First-principles data

When F substituting for O (6-fold site) in Sr2NiWO6 (I4/m) (1 in 18) is calculated with GGA-PBE (remark: doubtful), the net μ_spin per cell is 5 μB and the largest atomic spin magnetic moment is 1.420 μB.
When Vac_Sn (q = 0) (next to 4 Sn) in ordered Si0.5Sn0.5 (P3m1, No. 156) (24-atom supercell) is calculated with LDA, the DOS within ~0.4 eV of EF is 0.306 states/eV per atom.
We ran r²SCAN on Al5Mo (P-1, No. 2) and found that its DOS within ~0.4 eV of EF is 0.231 states/eV per atom.
When calcium metastannate (R-3, No. 148) is calculated with GGA-PBE, the stiffness matrix element C44 is 52.72 GPa, the Poisson's ratio (Hill) is 0.302, the polycrystalline longitudinal elastic wave velocity vl is 6.261 km/s, the shear sound speed (polycrystalline) is 3.335 km/s and the Debye temperature from elastic wave velocities is 461.7 K. Experimentally, CaSnO3 (orthorhombic, Pnma) has a longitudinal speed of sound of 6.97 km/s (polycrystal) and a transverse speed of sound of 4.02 km/s (polycrystal).
We ran GGA-PBEsol on N_C (q = 0) in Ti5CN4 (R-3m, No. 166) (relative to the pure elements, supercell of 40 atoms) and found that its E_form is -2.1 eV.
We ran GGA-PBE on Zn_Al in scandium orthoaluminate (R32, No. 155) (site fraction 1/8) and found that its net μ_spin per cell is 1 μB and its largest atomic spin magnetic moment is 0.128 μB.
When Ti_i (q = 0) in AlNbTiC (P-3m1, No. 164) (32-atom supercell) is calculated with GGA-PBEsol, the DOS within ~0.4 eV of EF is 0.451 states/eV per atom.
We ran PBEsol+D3(BJ) on Cd3F2Br2Cl2 (Fmmm, No. 69) (remark: doubtful) and found that its mh* (harmonic average over directions) is 0.701 m0.
We ran r²SCAN on a (110) slab of ordered Hf0.5Zr0.5C (P4/mmm, No. 123) (7.0 Å thin film) and found that its DOS within ~0.2 eV of EF is 0.152 states/eV per atom.
When a (100) slab of AlIn2Sc3N6 (C2/m, No. 12) (6.8 Å thin film) is calculated with GGA-PBE, the EA is 2.4 eV.
We ran PET-OMat-S+D3(BJ) (machine-learned potential) on InSc3YN5 (I4mm, No. 107) (remark: without LO-TO splitting) and found that its highest-frequency Γ mode without LO–TO splitting is 632 cm-1.
We ran r²SCAN on a (010) slab of ordered Mg0.5Zn0.5O (C2/m, No. 12) (7.5 Å thin film) and found that its surface energy per unit area is 2.1 J m-2.
When Al2ZnO4 spinel (Fd-3m) is calculated with GGA-PBE, the εs is 9. Experimentally, Al2ZnO4 (Fd-3m) has a static permittivity of 8.5 (microwave dielectric measurement).
We ran GGA-PBE on indium monoantimonide-I (remark: doubtful: the k-mesh, or the interpolation on it, may be too coarse) and found that its polycrystalline longitudinal elastic wave velocity vl is 3.328 km/s, its shear sound speed (polycrystalline) is 1.768 km/s and its Debye temperature from elastic wave velocities is 176.6 K. When it is measured, the longitudinal speed of sound is 3.66 km/s (298 K), the transverse speed of sound is 1.91 km/s (293 K) and the Debye temperature is 202 K.
When Vac_Co (q = 0) in O3-sodium cobalt oxide (relative to the pure elements, supercell of 28 atoms) is calculated with r²SCAN (remark: doubtful: it includes the strain energy of another functional's geometry), the E_form is 4.3 eV.
When a (11-20) slab of calcium subnitride (R-3m, No. 166) (8.9 Å thin film) is calculated with r²SCAN, the surface energy per unit area is 0.9 J m-2.